Within r²SCAN+rVV10, LuSbO4 (I41/a) is found to have a density of 8.35 g/cm^3, a formation energy ΔEcp relative to the most competing phases of 58 meV/atom and a crystal binding energy relative to isolated atoms of 5.75 eV/atom.
cotunnite hafnium oxide (Pnma, No. 62) was studied in HSE06, where its total magnetic moment per atom equals 0.00 Bohr magnetons per atom.
cubic CsPaSe3 (Pm-3m, No. 221) was studied in Slack's formula on r²SCAN+rVV10's elastic constants, where its lattice thermal conductivity at 300 K from the Slack model equals 5.7 W/(m·K).
wolframite indium tantalate was studied in r²SCAN, where its volume per atom equals 12.1 Å^3/atom. Experimentally, it has a volume of 11.98 Å³/atom (diffraction).